{"compound": "Rb2PdSe2S4", "space_group": "P42/m", "method": "PBEsol", "volume per atom [A^3/atom]": 26.6}
{"compound": "antiperovskite Gd3AlC", "method": "r²SCAN", "volume per atom [A^3/atom]": 24.2}
{"compound": "Zn2(OH)4·5H2O", "space_group": "P1", "method": "r²SCAN+rVV10", "volume per atom [A^3/atom]": 7.9}
{"compound": "NaV2O3", "space_group": "P1", "method": "r²SCAN+U", "volume per atom [A^3/atom]": 10.4}
{"compound": "MgCrB4", "space_group": "P6/mmm", "system": "NSP calculation", "method": "r²SCAN", "volume per atom [A^3/atom]": 8.4}
{"compound": "CsCdAuS2", "space_group": "Cccm", "method": "r²SCAN+rVV10", "volume per atom [A^3/atom]": 27.7, "experiment": "CsCdAuS2 (Cmme): volume = 27.93 Å³/atom (diffraction)"}
{"compound": "K4ScCr2F12", "space_group": "I41md", "method": "r²SCAN", "volume per atom [A^3/atom]": 14.9}
{"compound": "ScAuSn", "space_group": "P63mc", "method": "r²SCAN", "volume per atom [A^3/atom]": 21.5, "experiment": "ScAuSn (F-43m): volume = 22.04 Å³/atom (diffraction)"}
{"compound": "U2H2Te", "space_group": "I4/mmm", "method": "PBE", "volume per atom [A^3/atom]": 15.7}
{"compound": "GdPaO4", "space_group": "R-3m", "method": "PBE", "volume per atom [A^3/atom]": 13.4}
{"compound": "Rb2LiScSb2", "space_group": "Pccm", "method": "r²SCAN", "volume per atom [A^3/atom]": 34.8}
{"compound": "Nb4ReOs3", "space_group": "Im-3m", "method": "PBE", "volume per atom [A^3/atom]": 16.2}
{"compound": "Ta3B2As2", "space_group": "P-6m2", "method": "PBE", "volume per atom [A^3/atom]": 13.8}
{"compound": "MnVSe2", "space_group": "R-3m", "method": "r²SCAN", "volume per atom [A^3/atom]": 19.4}
{"compound": "LaB3O6", "space_group": "C2/c", "method": "r²SCAN+rVV10", "volume per atom [A^3/atom]": 10.4, "experiment": "volume = 10.60 Å³/atom (diffraction)"}
{"compound": "Ta2Ni4P", "space_group": "P42/mnm", "method": "r²SCAN", "volume per atom [A^3/atom]": 13.0}
{"compound": "Ag3VO4", "space_group": "R3m", "method": "r²SCAN", "volume per atom [A^3/atom]": 14.8, "experiment": "Ag3VO4 (C2/c): volume = 14.55 Å³/atom (153 K, diffraction)"}
{"compound": "BaUO3", "space_group": "Pnma", "method": "r²SCAN", "volume per atom [A^3/atom]": 17.2}
{"compound": "ErSF", "space_group": "P63mc", "method": "PBE", "volume per atom [A^3/atom]": 19.2, "experiment": "ErSF (P4/nmm): volume = 15.94 Å³/atom (diffraction)"}
{"compound": "TiSiO4", "space_group": "Imm2", "method": "HSE06", "volume per atom [A^3/atom]": 22.6}
{"compound": "CuCoF3", "space_group": "R-3c", "method": "r²SCAN+U", "volume per atom [A^3/atom]": 11.5}
{"compound": "ScTi2H4", "space_group": "Fd-3m", "method": "PBEsol", "volume per atom [A^3/atom]": 9.5}
{"compound": "RbSbBrF3", "space_group": "P-1", "method": "PBE", "volume per atom [A^3/atom]": 24.6, "experiment": "volume = 22.29 Å³/atom (diffraction)"}
{"compound": "Cs2LiLuSb2", "space_group": "P-4m2", "method": "r²SCAN", "volume per atom [A^3/atom]": 38.0}